First-principles data

With r2SCAN meta-GGA, we obtain for Pb3O4 (Pbam) (-1.5% biaxial strain in the (100) plane) (remark: without LO-TO splitting) a highest optical phonon frequency at Γ of 527 1/cm. Measurements on unstrained Pb3O4 (minium, P42/mbc) find a highest zone-centre phonon of 548 cm⁻¹ (powder, 295 K, micro-Raman).
With HSE06 hybrid DFT, we obtain for orthorhombic C2 V2 Zr1 (Immm, #71) (on the lattice of TiV2C2) (remark: without LO-TO splitting) a highest optical phonon frequency at Γ of 770 1/cm.
Calculations on SrCa2F6 (P-31m) (+0.8% biaxial strain in the (0001) plane) with DFT (PBEsol) (remark: without LO-TO splitting) yield a highest optical phonon frequency at Γ of 385 1/cm.
Calculations on Sc2RuP (Amm2) with DFT (PBEsol) (remark: without LO-TO splitting) yield a highest optical phonon frequency at Γ of 357 1/cm.
With r2SCAN meta-GGA, we obtain for LaBN2 (R-3m) (-1.5% biaxial strain in the (10-10) plane) (remark: without LO-TO splitting) a highest optical phonon frequency at Γ of 1726 1/cm.
Calculations on tetragonal Al4 Ir1 Rh3 (P4/mmm, #123) with MACE-MPA-0 (machine-learned potential) (remark: without LO-TO splitting) yield a highest optical phonon frequency at Γ of 379 1/cm.
Calculations on tetragonal Fe1 La1 Sb2 (P4/nmm, #129) with r2SCAN meta-GGA (remark: not the ground state; doubtful; without LO-TO splitting) yield a highest optical phonon frequency at Γ of 250 1/cm.
With MACE-MPA-0 (machine-learned potential), we obtain for PtGeSi (F-43m) (remark: without LO-TO splitting) a highest optical phonon frequency at Γ of 237 1/cm.
With PET-MAD-S 1.6 (machine-learned potential), we obtain for trigonal Be5 Hg3 S5 Se3 (P3m1, #156) (remark: without LO-TO splitting) a highest optical phonon frequency at Γ of 626 1/cm.
Calculations on Ga3Al2P4Sb (R3m) with MACE-MPA-0 (machine-learned potential) (remark: without LO-TO splitting) yield a highest optical phonon frequency at Γ of 428 1/cm.
Calculations on trigonal La1 Si2 Sr1 Zn2 (P-3m1, #164) with MACE-MPA-0 (machine-learned potential) (remark: without LO-TO splitting) yield a highest optical phonon frequency at Γ of 266 1/cm.
Calculations on cubic B1 C4 Cu1 N4 (P-43m, #215) (+2.4% biaxial strain in the (111) plane) with DFT (PBEsol) (remark: without LO-TO splitting) yield a highest optical phonon frequency at Γ of 2256 1/cm.
With r²SCAN+D3(BJ)-ATM, we obtain for LiAgIn2S4 (I-4) (on the lattice of LiAgGa2S4) (remark: without LO-TO splitting) a highest optical phonon frequency at Γ of 505 1/cm.
Calculations on tetragonal As5 Ga4 In1 (I-4m2, #119) with GFN1-xTB (tight binding) (remark: without LO-TO splitting) yield a highest optical phonon frequency at Γ of 254 1/cm.
Calculations on tetragonal Br5 Cs2 I1 Th1 (I4mm, #107) (+0.8% uniaxial strain along [100]) with r2SCAN meta-GGA (remark: without LO-TO splitting) yield a highest optical phonon frequency at Γ of 187 1/cm.
Calculations on rhombohedral C1 O2 (R-3c, #167) with HSE06+D3(BJ) (remark: without LO-TO splitting) yield a highest optical phonon frequency at Γ of 2444 1/cm. Experiment gives C1 O2 (alpha-C1 O2 (cubic), Pa-3) a highest zone-centre phonon of 2344 cm⁻¹ (film, 65 K, infrared transmission spectroscopy).